Simulation summary

NbIr3Zn2 in P-3m1
functional: r2SCAN
E_f: -0.42 eV atom⁻¹

Ni2(Se2O7)(SeO4) in Amm2, (010) facet
functional: r2SCAN+U+rVV10
ionization potential (semilocal DFT): 9.10 eV
electron affinity χ from a semilocal functional: 6.04 eV

Pd11AgSn2Te4 in P4mm
functional: r2SCAN
magnetic moment per atom: 0.00 μB/atom

La2Ru(001) surface in Pnma
functional: r2SCAN
surface energy per unit area: 0.74 J/m^2

GeTa4Te4 in Pbam
functional: r2SCAN+rVV10
shear modulus: 20 GPa
Young's modulus: 49 GPa

Sc6MoO12 in R-3
functional: r2SCAN
bulk modulus B0: 179 GPa

Si2(CN2)N2(100) surface in Aea2
functional: r2SCAN
r2SCAN-calculated energy of nondissociative adsorption of CH4: -0.10 eV

PdSn in Pnma, compare: mixture
functional: RPBE
V0 (RPBE): 20.53 Å³ per atom
energy of formation E_f at the RPBE level: -0.487 eV atom⁻¹
experiment: volume = 18.74 Å³/atom (diffraction)

Co5Si(10-11) surface in P6_3/mmc
functional: r2SCAN
surface energy per unit area: 2.17 J/m^2

Ir2GeSb(001) surface in P2_1/m
functional: r2SCAN
E_vac − EF: 4.86 eV

L12 TaCo3
functional: r2SCAN
shear modulus: 91 GPa
Young's modulus: 244 GPa

GeO2 in Pbca
functional: r2SCAN+rVV10
E_f: -1.84 eV atom⁻¹
experiment: GeO2 (phase not stated): formation enthalpy = -580 kJ/mol (298 K)

Ca2NiSi3(001) surface in C222_1, ISPIN = 1
functional: r2SCAN
E_vac − EF: 3.65 eV

Lu2TiO5 in Cmcm, ion: H, by: interstitial, directions: 1
functional: r2SCAN (on a learned potential's structures, which DFT didn't relax again where its forces were small, with any size correction from that potential's own relaxations)
remark: here with no correction for the supercell's size
diffusion barrier of interstitial hydrogen along the most favourable path: 0.6 eV

Cs2Ba4Ag2Au21 in C2/m
functional: r2SCAN+rVV10
E_f: -0.39 eV atom⁻¹

Mg3Ge2Se2 in R-3m, (01-15) surface
functional: r2SCAN+rVV10
surface energy per unit area: 0.62 J/m^2

Co3Si(111) surface in Fm-3m
functional: r2SCAN
E_vac − EF: 4.92 eV

Fe5Si in P-3m1
functional: r2SCAN
E_f: -0.16 eV atom⁻¹

Cu3AgBe4(110) surface in P4/mmm
functional: r2SCAN
E_vac − EF: 5.02 eV

Dy4Be3Al3As9(30-31) surface in P-3m1
functional: r2SCAN
remark: 4f levels left out
ionisation energy: 4.50 eV

LiInTe in R-3m
functional: r2SCAN+rVV10
ρ: 5.05 g/cc
E_coh: 2.94 eV atom⁻¹

Na2LiAlH6 in P2_1/c
functional: r2SCAN
magnetic moment per atom: 0.00 μB/atom

Ti3S in P4/nmm
functional: PBEsol
magnetic moment per atom: 0.00 μB/atom

phenacite-type Li2WO4
functional: r2SCAN
ρ: 4.60 g/cc
E_compound − E_competing phases: -33 meV per atom
E_coh: 5.63 eV atom⁻¹